Compound & Symmetry & Method & Remark & Highest-frequency Γ mode without LO–TO splitting [1/cm] & observed \\
\hline
copper(II) titanate & C2/m & r2SCAN+U & without LO-TO splitting & 741 & - \\
sodium zinc aluminum sulfide NaZnAlS$_{3}$ & Pmn2$_{1}$ & DFT (r2SCAN) & without LO-TO splitting & 494 & - \\
hafnium titanium oxide HfTi$_{2}$O$_{6}$ & Pbcn & hybrid DFT (HSE06) & without LO-TO splitting & 837 & - \\
rubidium zirconium arsenide Rb$_{2}$ZrAs$_{2}$ & P-4m2 & r2SCAN+rVV10 & without LO-TO splitting & 230 & - \\
lithium gallium titanium oxide LiGaTi$_{2}$O$_{6}$ & Cm & DFT-PBEsol & without LO-TO splitting & 733 & - \\
coesite (silicon(IV) oxide) & C2/c & DFT (r2SCAN) & without LO-TO splitting & 1226 & SiO2 (rutile (stishovite), P42/mnm): highest zone-centre phonon = 967 cm⁻¹ (Raman scattering) \\
rock-salt scandium(III) nitride & Fm-3m & r2SCANh & without LO-TO splitting & 306 & ScN (Fm-3m): highest zone-centre phonon = 340.7 cm⁻¹ (film, spectroscopic ellipsometry) \\
MgAl$_{2}$GeN$_{4}$ & Pmn2$_{1}$ & DFT (r2SCAN) & without LO-TO splitting & 802 & - \\